{"compound": "Ca2 O6 Sn1 Ti1", "space_group": "Amm2, No. 38", "method": "LAK", "remark": "doubtful: it includes the strain energy of another functional's geometry", "ΔEf [eV atom⁻¹]": -2.92}
{"compound": "Pt", "space_group": "Fm-3m", "system": "-1.5% biaxial strain in the (001) plane", "lab value": "unstrained Pt (Fm-3m): band gap = 0 eV (a metal, no gap)", "method": "r2SCAN meta-GGA", "theoretical energy gap [eV]": 0.00}
{"compound": "As4 In5 P1", "space_group": "I-4m2, No. 119", "system": "+4.5% biaxial strain in the (001) plane", "method": "optB86b-vdW", "strain energy [meV per atom]": 22.25, "average in-plane stress (σxx + σyy)/2 (tensile > 0) [GPa]": 2.700}
{"compound": "O6 Pb1 Sc2 Zn1", "space_group": "P-6m2, No. 187", "method": "DFT (PBE)", "ΔEf [eV atom⁻¹]": -2.08}
{"compound": "Li4 Mg1", "space_group": "C2/m, No. 12", "method": "rev-vdW-DF2", "DOS near EF (about ±0.2 eV) [states/eV per atom]": 0.483}
{"compound": "Ag3 Sn1", "space_group": "Pmmn, No. 59", "system": "on the lattice of Cu3Sn", "method": "DFT (PBE)", "DOS near EF (about ±0.2 eV) [states/eV per atom]": 0.234}
{"compound": "Zn2SeS", "space_group": "P63mc", "method": "DFT (PBE)", "theoretical lowest direct band-gap energy E_dir [eV]": 1.563}
{"compound": "In2Ga4N3As3", "space_group": "P3m1", "method": "DFT (PBE)", "theoretical energy gap [eV]": 0.00}
{"compound": "SnGeSi6", "space_group": "Amm2", "system": "-1.6% uniaxial strain along [010]", "method": "PET-MAD-S 1.6 (machine-learned potential)", "cell volume per atom [A^3/atom]": 22.0}
{"compound": "hexagonal-diamond Ge", "space_group": "P63/mmc", "system": "-3% biaxial strain in the (0001) plane", "method": "HSE06 hybrid DFT", "theoretical energy gap [eV]": 0.23}
{"compound": "Ir3 Ta1", "space_group": "Pm-3m, No. 221", "system": "on the lattice of FeIr3", "method": "WC", "theoretical energy gap [eV]": 0.00}
{"compound": "Ge5 Si3", "space_group": "Cm, No. 8", "system": "-3% uniaxial strain along [010]", "method": "AM05", "strain energy [meV per atom]": 9.310, "σ_uniaxial (tensile > 0) [GPa]": -4.466}